CeNi4Cd (F-43m): calculated and measured properties

Volume: calculated: PET-OMat-S (machine-learned potential) 14.71 Å³/atom; r²SCAN 14.33 Å³/atom; GGA-PBE 14.83 Å³/atom | expt.: 14.72 Å³/atom (diffraction)
Lattice constant a: calculated: GGA-PBE 7.088 Å | expt.: 7.069 Å (diffraction)